| Compound | Space group | Case | Theory | Remark | Result | observed |
|---|---|---|---|---|---|---|
| hexagonal molybdenum tantalum telluride (MoTaTe4) | P-6m2 | Sb_{Mo}, 1 in 4 | rev-vdW-DF2 | - | lattice parameter a 3.699 Å; c lattice constant 13.62 Å; ⟨dNN⟩ (dopant site, 6-fold coordination) 2.962 Å; ΔV_atom/V_atom 3.115 % | - |
| orthorhombic zirconium tantalum iridium silicide (ZrTaIr2Si2) | Pmn21 | Si_{Ir} (q = 0) (site 2 of 2), 24-atom cell | PBEsol | - | near-Fermi-level density of states (DOS, window half-width ≈ 0.4 eV) 0.422 states/eV per atom | - |
| Sr2MgH6 | - | (10-10) film, about 9 Å thick (on the ordered crystal's own axes), with Cl for the outermost H | HSE06@PBE | - | valence band maximum below the vacuum level 4.7 eV | - |
| orthorhombic scandium aluminum nitride (ScAl3N4) | Pmm2 | V_{Sc} (q = 0), 32-atom cell | r2SCAN | - | net spin magnetic moment per cell 3 Bohr magnetons; highest spin moment of any atom 0.502 Bohr magnetons | - |
| cubic intermetallic TiCo | Pm-3m | (110) face, 6.2 Å film | r2SCAN | doubtful | near-Fermi-level density of states (DOS, window half-width ≈ 0.2 eV) 0.597 states/eV per atom; degree of spin polarisation around EF -3.28 %; highest spin moment of any atom 1.185 Bohr magnetons | - |
| rhombohedral Ga5P3As2 | R3m | - | PET-OMAD-S+D3(BJ) (machine-learned potential) | - | formation energy per atom -0.3 eV atom⁻¹ | - |
| WMoSe4 | P-6m2 | neutral W-on-Se antisite (next to 3 W), 24-atom cell, from the pure elements | PET-OMat-S (machine-learned potential) | doubtful: it includes the strain energy of another functional's geometry | ΔEf 5.1 eV | - |
| Ba3Ti2NbO9 | P-3m1 | - | PBE | - | near-Fermi-level density of states (DOS, window half-width ≈ 0.4 eV) 0.198 states/eV per atom; BaTiO3–BaNbO3 mixing energy (Pm-3m endmembers as reference) -22.58 meV per atom | - |
| γ-InSe | R3m | ultrathin sheet, 2 layers | HSE06@PBE | - | electron affinity 4.3 eV | InSe (layered, R3m): electron affinity = 4.45 eV (few layers) |
| antifluorite Rb2Se | Fm-3m | - | HSE06@PBE | - | computed Eg 2.6 eV | - |
| tetragonal scandium niobium oxide (ScNbO4) | I41/a | (001) face, 8.0 Å film | r2SCAN | doubtful: it includes the strain energy of another functional's geometry | surface energy per unit area 0.9 J/m^2 | - |
| fcc Ni | - | (110) face, 18.4 Å film | RPBE | doubtful: it includes the strain energy of another functional's geometry | surface energy per unit area 2.5 J/m^2 | Ni (Fm-3m): mean surface energy = 1.82 J/m² |
| tetragonal iron arsenide (Fe2As) | P4/nmm | (001) face, 17.3 Å film | r2SCAN | - | near-Fermi-level density of states (DOS, window half-width ≈ 0.2 eV) 0.714 states/eV per atom; degree of spin polarisation around EF -25.51 %; highest spin moment of any atom 2.734 Bohr magnetons | - |
| monoclinic gallium aluminum nitride (GaAlN2) | Cm | V_{Ga} (q = 0) (site 3 of 3), 36-atom cell | PBEsol | - | net spin magnetic moment per cell 3.001 Bohr magnetons; highest spin moment of any atom 0.431 Bohr magnetons | - |
| orthorhombic Ta2W2GeSi7 | Imm2 | V_{Si} (q = 0) (site 2 of 7), 24-atom cell, from the pure elements | PBE | - | ΔEf 2.9 eV | - |
| trigonal HfSiC2 | P3m1 | (11-20) face, 5.0 Å film | SevenNet-0 (machine-learned potential) | - | surface energy per unit area 2.1 J/m^2 | - |